DFT results

CsAsF6 (cesium hexafluoroarsenate) (R-3), (11-20) facet, 7.4-Å-thick slab | PBEsol | calculated smallest direct gap: 4.934 eV
In2NSb (R3m), (11-20) surface, 3.9 Å film | r2SCAN | calculated smallest direct gap: 1.334 eV
rhombohedral germanium monotelluride, (11-20) facet, 8.3-Å-thick slab | optB88-vdW | calculated smallest direct gap: 0.775 eV
CdI2-type hafnium disulphide, two-dimensional crystal, 1 layer thick | PBE0@PBE | calculated smallest direct gap: 3.836 eV
cubic diamond (carbon), (111) facet, 16.5 Å slab, dangling bonds saturated with H | PBEsol | calculated smallest direct gap: 2.641 eV [lab value: bulk C (diamond, Fd-3m): smallest direct gap 7.3 eV (Γ25'v to Γ15c)]
Li2HCl (R-3m), (11-20) facet, 11.6-Å-thick slab | PBEsol | calculated smallest direct gap: 3.588 eV
ordered RuGe0.5Si0.5 (P21) | HSEsol (remark: doubtful: the step to a band edge, which was taken from another method's bands, may not hold here) | calculated smallest direct gap: 0.782 eV [lab value: RuGe0.5Si0.5 (alloy, P213): band gap 0.2 eV (electrical transport)]
BaHgO2 (R-3m) | PBE0@PBE | calculated smallest direct gap: 4.994 eV